{"formula": "monoclinic Bi2Mo3O12 (bismuth molybdenum oxide)", "sg": "P21/c", "xc": "hybrid DFT (HSE06)", "theoretical band gap [eV]": 4.0, "experiment": "band gap = 2.88 eV"}
{"formula": "GaN (gallium nitride)", "xc": "hybrid DFT (HSE06)", "theoretical least direct gap [eV]": 3.21, "density [g/cm³]": 6.11, "experiment": "band gap = 3.39 eV (wurtzite, 298 K), density = 6.095 g/cm³"}
{"formula": "monoclinic Bi2 Br1 S4 Sc1", "sg": "P21/m", "xc": "r2SCAN+rVV10", "volume [Å³/atom]": 26}
{"formula": "Nb3N2", "sg": "R-3c", "xc": "Boltzmann equation in the hybrid HSE06", "share of the lattice thermal conductivity that is tunnelling between modes at 300 K by the Boltzmann equation in HSE06 [%]": 0.16, "mean width of the phonons, as a share of their frequency, at 300 K by the Boltzmann equation in HSE06 [%]": 0.13}
{"formula": "tetragonal Nd-Co-In compound Nd2Co2In", "sg": "P4/mbm", "xc": "DFT (r2SCAN)", "remark": "4f moments left out", "magnetic moment [μB/atom]": 0.0}
{"formula": "monoclinic As4 Si2 Sr3", "sg": "C2/c", "xc": "DFT (r2SCAN)", "lattice thermal conductivity in its best direction at 300 K by the Boltzmann equation in r2SCAN [W/(m K)]": 3.83, "rise in the lattice thermal conductivity in r2SCAN at 300 K with one isotope of each element [%]": 0.5}
{"formula": "monoclinic Bi1 O6 Sb1 W1", "sg": "C2", "xc": "hybrid DFT (HSE06)", "theoretical least direct gap [eV]": 3.61, "density [g/cm³]": 7.84, "energy above competing phases [meV/atom]": 12}
{"formula": "Al3BN4", "sg": "Cm", "xc": "r2SCAN with the gap of HSE06, with independent particles", "film's extinction coefficient k at 193 nm": 0.20, "film's refractive index n at 193 nm": 2.67}
{"formula": "rhombohedral Na-Zn-Al compound Na2Zn3Al", "sg": "R-3m", "xc": "DFT (r2SCAN)", "magnetic moment [μB/atom]": 0.0}
{"formula": "C14 Laves phase Li2Ca", "sg": "P63/mmc", "case": "spin-orbit: if heavy", "xc": "phonons alone in r2SCAN, at 300 K", "phonon-limited resistivity at 300 K in r2SCAN, with any correction for spin-orbit coupling [μΩ cm]": 8.98, "mean free path of electrons at 300 K in r2SCAN, with any correction for spin-orbit coupling [nm]": 15.8}
{"formula": "monoclinic Ca2Mn3O8 (calcium manganese oxide)", "sg": "C2/m", "xc": "hybrid DFT (HSE06)", "remark": "with a line 85% as strong at 495 cm⁻¹", "frequency of the strongest infrared line in HSE06 [cm⁻¹]": 400}
{"formula": "LaAuO3", "sg": "Pbcm", "xc": "hybrid DFT (HSE06)", "volume [Å³/atom]": 15, "experiment": "volume = 15.02 Å³/atom (diffraction)"}